Computed values

When tetragonal Co<sub>3</sub>CuAl<sub>4</sub> (P4/mmm, No. 123) is calculated with DFT (PBEsol), the computed band gap is 0.0 eV.

We ran PBEsol+SOC on MnGa2SbO8 (Cmmm) and found that its density of states within about 0.4 eV of the Fermi level is 0.275 states/eV per atom, its largest spin moment on one atom is 2.221 μB and its largest orbital moment on one atom, in size is 0.015 μB.

We ran SevenNet-0 (machine-learned potential) on Li3TaO4 (I-43m) and found that its longitudinal speed of sound in a polycrystal is 5.430 km/s, its transverse speed of sound in a polycrystal is 3.049 km/s and its elastic Debye temperature is 474.4 K.

We ran DFT (PBEsol) on tetragonal tin dioxide (I-42d, No. 122) and found that its static dielectric constant is 6. In experiments on SnO2 (P42/mnm), the static permittivity is 13 (298 K).

We ran MS1 on monoclinic Sc<sub>4</sub>ZrSe (C2/c, No. 15) and found that its density of states within about 0.4 eV of the Fermi level is 0.943 states/eV per atom.

We ran mTASK on cubic Cs<sub>3</sub>YF<sub>6</sub> (Fm-3m, No. 225) and found that its electron effective mass is 0.88 electron masses.

When monoclinic Cr<sub>3</sub>WB<sub>4</sub> (Pc, No. 7) is calculated with DFT (r2SCAN), the shortest distance from W to its first shell of neighbours is 2.212 Å and the longest distance from W to its first shell of neighbours is 2.327 Å.

When triclinic C<sub>4</sub>N<sub>5</sub>Se<sub>3</sub> (P-1, No. 2) ((001) plane strained biaxially by +1%) is calculated with r²SCAN+D3(BJ), the lattice constant a is 4.317 Å, the lattice constant b is 8.667 Å, the lattice constant c is 10.08 Å, the density is 3.322 g/cm³, the mean distance to the nearest neighbour is 1.476 Å and the shortest distance from C to its first shell of neighbours is 1.317 Å.

When Ir2AgCu4 (R3m) is calculated with DFT (r2SCAN), the density of states within about 0.2 eV of the Fermi level is 0.605 states/eV per atom.

When BaIrPb (P4/nmm) is calculated with PET-MAD-S 1.6 (machine-learned potential), the elastic constant C44 is 13.99 GPa, the Poisson's ratio (Hill average) is 0.313, the longitudinal speed of sound in a polycrystal is 2.201 km/s, the transverse speed of sound in a polycrystal is 1.148 km/s and the elastic Debye temperature is 123.2 K.

We ran SevenNet-0 (machine-learned potential) on Mg2ScWO6 (C2/m) and found that its volume is 11 Å³ per atom.

When triclinic PtNb<sub>2</sub>S<sub>6</sub> (P-1, No. 2) (P-1 ordered phase) is calculated with BEEF-vdW, the density of states within about 0.4 eV of the Fermi level is 0.392 states/eV per atom.

We ran hybrid DFT (HSE06) on hexagonal Nb<sub>2</sub>Co<sub>3</sub>Si (P6<sub>3</sub>/mmc, No. 194) and found that its volume is 12 Å³ per atom.

We ran CHGNet 0.3.0 (machine-learned potential) on zinc-blende ZnS (F-43m) and found that its volume is 20 Å³ per atom. In the lab, ZnS (F-43m) shows a volume of 20.51 Å³/atom (diffraction).

When B20 chromium monogermanide (P2<sub>1</sub>3, No. 198) (noncollinear tetrahedral spin configuration) is calculated with DFT (PBEsol), the volume is 13 Å³ per atom.

When monoclinic In<sub>6</sub>Al<sub>3</sub>GaP<sub>10</sub> (Pm, No. 6) ((100) plane strained biaxially by -3%) is calculated with DFT (PBEsol), the electron effective mass is 0.39 electron masses.

We ran r²SCAN+D3(BJ) on tetragonal IrSi<sub>4</sub>O<sub>10</sub> (P4/ncc, No. 130) (in the CoSi<sub>4</sub>O<sub>10</sub> lattice) (remark: doubtful: two programs disagree under rVV10) and found that its largest spin moment on one atom is 1.458 μB.

When triclinic KCdFBrCl (P1, No. 1) is calculated with DFT (PBEsol), the formation energy is -1.8 eV per atom.

We ran rev-vdW-DF2 on D022 VPt3 (I4/mmm) and found that its formation energy is -0.5 eV per atom. In the lab, it shows a formation enthalpy of -110 kJ/mol (direct synthesis calorimetry at 1473 K).

When TiSn2S2Te2Se2 (C2/m) (-3% biaxial strain in the (100) plane) is calculated with r²SCAN+D3(BJ), the longest distance from Se to its first shell of neighbours is 2.714 Å and the strain normal to the (100) plane is 3.214 %.

We ran MVS on ZrSnPtS6 (P3m1) (+1% biaxial strain in the (0001) plane, other dimensions held) and found that its hole mass (harmonic mean over directions) is 1.982 m_e.

We ran MEAM (force field) on tetragonal Co<sub>3</sub>Ni (I4/mmm, No. 139) and found that its volume is 11 Å³ per atom.

When monoclinic Sn<sub>4</sub>SeS<sub>3</sub> (Pm, No. 6) ((010) plane strained biaxially by -1.2%) is calculated with N12, the energy relative to the unstrained cell is 1.328 meV/atom and the mean in-plane stress, positive in tension is -0.572 GPa.

We ran MACE-MPA-0 (machine-learned potential) on orthorhombic CoCu<sub>6</sub> (Fmmm, No. 69) and found that its formation energy is 0.1 eV per atom.